Simulation summary

Li5CuO4 (space group C2/m, monoclinic) was studied in r²SCAN+D3(BJ) (remark: without LO-TO splitting), where its maximum zone-center phonon frequency (no LO-TO splitting) equals 675 cm⁻¹.

LaOsSi3 (space group I4mm, tetragonal) (same cell size and shape as LaFeSi3) was studied in PBEsol (remark: without LO-TO splitting), where its maximum zone-center phonon frequency (no LO-TO splitting) equals 441 cm⁻¹.

Within PBEsol, Ga3BP4 (space group P-4m2, tetragonal) ((001) plane strained biaxially by +2.25%) (remark: without LO-TO splitting) is found to have a maximum zone-center phonon frequency (no LO-TO splitting) of 619 cm⁻¹.

Experiment gives LiO (P63/mmc) a highest zone-centre phonon of 788 cm⁻¹ (powder, Raman). dilithium peroxide (space group P-62m, hexagonal) was studied in r2SCAN (remark: without LO-TO splitting), where its maximum zone-center phonon frequency (no LO-TO splitting) equals 895 cm⁻¹.

V2WRh (space group P4/mmm, tetragonal) was studied in HSE06 (remark: without LO-TO splitting), where its maximum zone-center phonon frequency (no LO-TO splitting) equals 271 cm⁻¹.

Within PBEsol, CuPN2 (space group I-42d) (remark: without LO-TO splitting) is found to have a maximum zone-center phonon frequency (no LO-TO splitting) of 980 cm⁻¹.

Within r2SCAN, Al3P2As (space group I-4m2, tetragonal) ((001) plane strained biaxially by +0.5%) (remark: without LO-TO splitting) is found to have a maximum zone-center phonon frequency (no LO-TO splitting) of 445 cm⁻¹.

CdTl4Sb4Te (space group R3m) was studied in r2SCAN (remark: without LO-TO splitting), where its maximum zone-center phonon frequency (no LO-TO splitting) equals 155 cm⁻¹.